PdAu6In2 (#12) by SevenNet-l3i5 (machine-learned potential) -> Voigt–Reuss–Hill shear modulus 7.33 GPa, Young's modulus (Voigt–Reuss–Hill average) 21.53 GPa, Poisson's ratio νH in the Hill approximation 0.469, aggregate compressional wave velocity VP 2.877 km/s, shear sound speed (polycrystalline) 0.698 km/s, Debye temperature derived from elastic moduli 89.52 K
B2 CuZn by PET-OMat-S (machine-learned potential) -> bulk modulus B0 115 GPa; vs lab value: bulk modulus = 116.2 GPa (298 K, adiabatic)
Ca4BiSe2Cl (#139) by DFT-HSE06 -> theoretical Eg^dir 1.965 eV, Voigt–Reuss–Hill shear modulus 26.89 GPa, Young's modulus (Voigt–Reuss–Hill average) 66.07 GPa, elastic stiffness c11 94.60 GPa, elastic stiffness c12 16.63 GPa, elastic stiffness c13 17.02 GPa
CuAg5 (Cmmm), +3% biaxial strain in the (001) plane by DFT-r2SCAN -> longest center-to-vertex distance in the Cu coordination polyhedron 2.915 angstrom, strain component in the direction normal to (001) -4.916 %
ordered In0.5Al0.5Sb (#160) by GW (G0W0 from PBE) -> theoretical band gap 0.99 eV
Ir4MgZnHf2 (#139), fixed Ir4MgZnAl2 cell by MS1 -> density of states within about 0.2 eV of the Fermi energy 0.163 states/eV per atom
La3AuN3 (#123), uniaxial strain ∥ [100]: +2.25%, transverse dimensions constant by HSE03+SOC -> theoretical band gap 0.00 eV
Ni4Cu5Sn3 (P3m1), +1% biaxial strain in the (11-20) plane by OFR2 -> density of states within about 0.4 eV of the Fermi energy 0.479 states/eV per atom
SbF3 (#40) by DD-RSH-CAM -> theoretical band gap 7.25 eV; vs lab value: optical gap = 4.3 eV (UV-vis-NIR absorption edge)
SrCd2Bi2 (#164) by MACE-MPA-0 (machine-learned potential) -> V/N 33.1 A^3/atom
LiHg2InS4 (Pmn21) by MACE-MPA-0+D3(BJ) (machine-learned potential) -> bulk modulus B0 47 GPa
NbMo (#12) by optPBE-vdW -> enthalpy of formation -0.11 eV/atom
CdPdPtGe2 (#119) by HSE12 -> V/N 18.3 A^3/atom
Hf5Se9Te (P3m1), +2% biaxial strain in the (0001) plane, other dimensions held by rev-vdW-DF2 -> density of states within about 0.4 eV of the Fermi energy 0.189 states/eV per atom, energy relative to the unstrained structure 7.338 meV per atom, mean in-plane stress σ∥ (positive = tensile) 2.380 GPa
MnMoAs2 (#31), parallel spin configuration by DFT-HSE06 -> theoretical band gap 0.00 eV
CoPt4Fe3 (#139) by MACE-MPA-0 (machine-learned potential) (remark: not the ground state) -> V/N 14.0 A^3/atom